Computed values

At the HSE06+D3(BJ) level, Zr3SSe5 (P3m1) shows a theoretical lowest direct bandgap of 1.666 eV. According to GGA-PBEsol, ordered Mg0.25Zn0.75O (Cmmm) (ε = -2.4% along [100], all other strain components zero) has a theoretical band gap of 1.39 eV. As measured, Mg0.25Zn0.75O (alloy, wurtzite, P63mc) has a band gap of 3.8 eV (film, 300 K, optical absorption). According to HSE, La4As3Sb (Cmmm) has a theoretical band gap of 0.00 eV. According to MACE-MPA-0 (machine-learned potential), half-Heusler TiPtGe has a volume of 18.0 A^3/atom. At the AM05 level, YIn2Sc3O6 (C2/m) shows a D(E) averaged from about 0.4 eV below to about 0.4 eV above EF of 0.346 states/eV per atom. According to r2SCAN+SOC, Ti4AgSiN2 (P-6m2) has a theoretical band gap of 0.00 eV. According to PET-OMat-S (machine-learned potential), cubic gallium monoarsenide has a volume of 23.8 A^3/atom. When GaAs (F-43m) is measured, the volume is 22.59 Å³/atom (diffraction). At the r²SCAN level, PbSn4Te5 (C2/m) shows an average Te-site bond length (6 nearest neighbors) of 3.203 Å. At the non-SCC DFTB (tight binding) level, low cristobalite (silicon(IV) oxide) shows a volume of 13.5 A^3/atom. As measured, it has a volume of 14.36 Å³/atom (301 K, diffraction). According to r2SCAN+D3(BJ)-ATM, glaserite-type K3LuV2O8 (remark: without LO-TO splitting) has a highest phonon wavenumber at q = 0 (without LO–TO splitting) of 971 1/cm. According to GFN1-xTB (tight binding), ordered In0.25Ga0.75N (Pmm2) has a volume of 13.8 A^3/atom. According to r²SCAN, Y3PBi2 (P-3m1) has a theoretical band gap of 0.00 eV. According to GGA-PBEsol, CuMn2InS4 (I-42m) (remark: without LO-TO splitting) has a highest phonon wavenumber at q = 0 (without LO–TO splitting) of 333 1/cm. At the M11-L level, TaMo8 (I4/mmm) (external pressure of 4.5 GPa) shows a theoretical band gap of 0.00 eV. According to WC, RhPt2 (P-3m1) has a theoretical band gap of 0.00 eV. At the r²SCAN level, CsHgBrICl (P2_1/m) shows an ε∞ (isotropic average) of 3.198 and a directionally averaged long-wavelength refractive index of 1.788. At the PBEsol+SOC level, Sc3CoIn2 (P4/mmm) (ε_biax = -1.2% in the (110) plane) shows a magnetic moment of 0.06 Bohr magnetons per atom. According to DFT-LDA, Sc2PSe (P4/mmm) (remark: without LO-TO splitting) has a highest phonon wavenumber at q = 0 (without LO–TO splitting) of 321 1/cm. At the HSE level, In3BAs3Sb (Pmm2) shows a volume of 25.5 A^3/atom. At the r²SCAN level, Mn5Fe (P-62m) (strained +2.25% in shear between [11-20] and [1-100]) shows a D(E) averaged from about 0.2 eV below to about 0.2 eV above EF of 1.197 states/eV per atom, an E_strained − E_unstrained of 2.026 meV per atom and a stress in shear of 2.675 GPa. According to HSE, SnPbTi2O6 (P4mm) has a volume of 13.6 A^3/atom. According to mBJ, NaSr2LaSe4 (P2/m) has a harmonic mean of the directional hole effective masses of 0.963 m₀. At the TPSSh level, Pt2AgS3 (P-3m1) shows a volume of 18.7 A^3/atom. According to OFR2, C40 tantalum digermanide has a ΔEf of -0.21 eV atom⁻¹.